Computed values

hR6-CaSi2 / DFT (PBEsol) / formation energy: -0.42 eV/atom; vs experimental value: formation enthalpy = -151.04 kJ/mol
KNaMnF4 [P4/mmm] / PBE+U / net magnetic moment: 0.00 μB/atom
tetragonal Mn2FeCo9 [P4/mmm, tetragonal] / SevenNet-0 (machine-learned potential) (remark: without LO-TO splitting) / highest zone-center phonon frequency: 225 cm-1
orthorhombic Nb3VO8 [Cmmm, orthorhombic] / SevenNet-0 (machine-learned potential) (remark: not the ground state; without LO-TO splitting) / highest zone-center phonon frequency: 630 cm-1
hexagonal Mn2P [P-62m, hexagonal], spin-unpolarized / DFT (PBEsol) (remark: doubtful: it includes the strain energy of another functional's geometry) / energy relative to the ferromagnetic start: 111.2 meV per Mn atom
ScVBr6 [P-31m], +2% uniaxial strain along [1-100] / optB88-vdW / density of states within about 0.2 eV of the Fermi level: 0.736 states/eV per atom / spin polarisation near the Fermi level: 100 % / largest spin moment on one atom: 1.899 μB
Y2BiSbO7 [Imma] / MACE-MPA-0 (machine-learned potential) / lowest optical phonon at the zone centre (negative if imaginary): -67.37 cm⁻¹
Ta2Si4C5 [R-3m] / rVV10 / density: 6.980 g/cm³ / mean distance to the nearest neighbour: 1.970 Å / lattice constant a: 3.100 Å / lattice constant c: 45.82 Å / mean distance from the Ta site to its 3 nearest neighbours: 2.151 Å
tetragonal Al3Sn [I4/mmm, tetragonal] / PET-OMat-S (machine-learned potential) (remark: without LO-TO splitting) / highest zone-center phonon frequency: 223 cm-1
hexagonal PdNi [P-6m2, hexagonal], +1.5% biaxial strain in (10-10), no Poisson relaxation / AM05 / calculated band gap: 0.00 eV
MgZn4Se5 [R3m] / LAK / hole mass (harmonic mean over directions): 0.402 m_e
BaCaTi2O6 [P4/mmm], +1.5% biaxial strain in the (001) plane / optB88-vdW (remark: doubtful) / hole mass (harmonic mean over directions): 1.191 m_e
trigonal As2AlB3N6 [P3m1, trigonal], external pressure of 1 GPa / r2SCAN+D3(BJ) / density of states within about 0.4 eV of the Fermi level: 0.174 states/eV per atom
monoclinic Pd2PtCo3O6 [C2/m, monoclinic], (010) biaxial strain, ε = +0.75% / DFT (PBEsol) / volume: 10.2 Å³/atom
trigonal Ge2Sn [P3m1, trigonal] / DFT (PBE) / density: 5.242 g/cm³ / mean distance to the nearest neighbour: 2.598 Å / lattice constant a: 4.265 Å / lattice constant c: 21.23 Å / mean distance from the Sn site to its 4 nearest neighbours: 2.699 Å
tetragonal Zr2Ag [I4/mmm, tetragonal], external pressure of 3 GPa / DFT (PBEsol) / volume: 20.0 Å³/atom; vs experimental value: Zr2Ag (I4/mmm) at ambient pressure: volume = 21.08 Å³/atom (diffraction)
CsMgF3 [Pm-3m] / TASK / calculated smallest direct gap: 10.83 eV
Cu2O [Pn-3m], +2.4% biaxial strain in the (110) plane / GW (G0W0 from PBE) / calculated smallest direct gap: 1.070 eV; vs experimental value: unstrained Cu2O (cubic, Pn-3m): band gap = 2.17 eV (298 K)
tetragonal Cd6ZnS7 [I-4m2, tetragonal] / MACE-MPA-0 (machine-learned potential) / volume: 25.3 Å³/atom
hexagonal Co2CO [P-6m2, hexagonal] / DFT (PBE) / formation energy: -0.06 eV/atom
rhombohedral In2GaAlO6 [R3, rhombohedral], (11-20) biaxial strain, ε = +2% / DFT (PBEsol) / lattice constant c: 14.33 Å / density: 6.306 g/cm³ / mean distance to the nearest neighbour: 1.969 Å / shortest distance from O to its first shell of neighbours: 1.894 Å / longest distance from O to its first shell of neighbours: 2.336 Å / strain normal to the (11-20) plane: -1.678 %
orthorhombic HfGeSi2O8 [Pmm2, orthorhombic] / rVV10 (remark: doubtful) / hole mass (harmonic mean over directions): 1.391 m_e
InAlB2As4 [R3m] / PET-MAD-S 1.6 (machine-learned potential) (remark: without LO-TO splitting) / highest zone-center phonon frequency: 655 cm-1
orthorhombic FeAsCl [Pmn2_1, orthorhombic] / DFT (PBEsol) / lattice constant a: 3.390 Å / lattice constant b: 5.722 Å / lattice constant c: 4.855 Å / density: 5.862 g/cm³ / mean distance to the nearest neighbour: 2.250 Å / shortest distance from Cl to its first shell of neighbours: 2.275 Å
Sc2InAlO6 [P-6m2], on the lattice of Sc2YAlO6 / SCAN / mean electron effective mass: 0.56 m_e
CrSb2 [Pnnm] / LDA (VWN) (remark: not the ground state) / calculated band gap: 0.00 eV; vs experimental value: band gap = 0.1 eV (single crystal, activated resistivity)
Ni2TlS2 [I4/mmm] / DFT (PBEsol) / density of states within about 0.2 eV of the Fermi level: 0.937 states/eV per atom
trigonal In2GaPSb2 [P3m1, trigonal] / PET-MAD-S 1.6 (machine-learned potential) / formation energy: -0.24 eV/atom
Rb4CuNiF8 [I4/mcm] / PBE+U / volume: 17.5 Å³/atom
trigonal Ti4BNS2 [P-3m1, trigonal] / DFT (r2SCAN) (remark: doubtful) / density of states within about 0.2 eV of the Fermi level: 0.187 states/eV per atom
cubic Mg2Sn, external pressure of 6 GPa / GW (G0W0 from PBE) / calculated band gap: 0.35 eV; vs experimental value: Mg2Sn (antifluorite, Fm-3m) at ambient pressure: band gap = 0.21 eV (298 K)
cubic Sr2HfPbO6 [Fm-3m, cubic] / DFT (PBE) (remark: without LO-TO splitting) / highest zone-center phonon frequency: 767 cm-1